{"compound": "cubic Mg2Si", "space_group": "Fm-3m", "method": "LDA", "remark": "without LO-TO splitting", "highest phonon wavenumber at q = 0 (without LO–TO splitting) [1/cm]": 293, "observed": "highest zone-centre phonon 266.9 cm⁻¹ (300 K, infrared-active TO mode)"}